Calculated properties

With r2SCAN+rVV10, we obtain for VRuSb (I4mm, No. 107) a calculated E_g of 0.0 eV. Calculations on NiPtF6 (R-3, No. 148) with r2SCAN yield a calculated E_g of 2.2 eV. With G0W0 with spin-orbit coupling, we obtain for scotlandite (lead sulphite) a calculated E_g of 4.7 eV. Calculations on CrTiO5 (P4/n, No. 85) (start: r²SCAN) with GW (G0W0@r2SCAN) yield a calculated E_g of 2.9 eV. Calculations on Ni3Sb3Te (P3m1) with r2SCAN yield a calculated E_g of 0.0 eV. With r2SCAN, we obtain for Ruddlesden–Popper Cs3Cd2Cl7 a calculated E_g of 3.1 eV. As measured, Cs3Cd2Cl7 (Ruddlesden-Popper n=2, I4/mmm) has an optical gap of 4.7 eV (nanostructure, diffuse reflectance UV-vis). With HSE06, we obtain for Ba4BeZnP4 (I222, No. 23) a calculated E_g of 1.2 eV. With r2SCAN+rVV10, we obtain for BaY2Te4 (Pnma, No. 62) a calculated E_g of 1.1 eV. With PBEsol, we obtain for CsNaRu3As3 (P4mm) a calculated E_g of 0.0 eV. With HSE06, we obtain for Cs2(HF2)I (P4/mbm, No. 127) a calculated E_g of 5.1 eV. With r2SCAN+rVV10, we obtain for BaPd (Fm-3m, No. 225) a calculated E_g of 0.0 eV. With HSE06, we obtain for Lu9Sc3Ga20O48 (R32, No. 155) a calculated E_g of 5.3 eV.